r2SCAN meta-GGA run on Pd2RhTe2 (space group Ibam) finished: mean atomic volume = 19.5 Å³ per atom
r2SCAN meta-GGA run on Ga4NiPt3Y2 (space group P-4m2) finished: mean atomic volume = 17.9 Å³ per atom
r2SCAN meta-GGA run on C2Nb3Sn (space group P63/mmc) finished: mean atomic volume = 14.2 Å³ per atom
r2SCAN meta-GGA run on Ge3IrSr3 (space group Cmcm) finished: mean atomic volume = 24.8 Å³ per atom
r2SCAN+rVV10 run on Na6Sb4Tl (space group C2/c) finished: mean atomic volume = 28.6 Å³ per atom [experiment: volume = 28.59 Å³/atom (diffraction)]
r2SCAN meta-GGA run on UNiSb2 (space group P4/nmm) finished: mean atomic volume = 22.4 Å³ per atom
r2SCAN meta-GGA run on CeGePd (space group P63/mmc) finished: mean atomic volume = 21.8 Å³ per atom
r2SCAN meta-GGA run on Ag2AlAu2 (space group Cmc21) finished: mean atomic volume = 17.4 Å³ per atom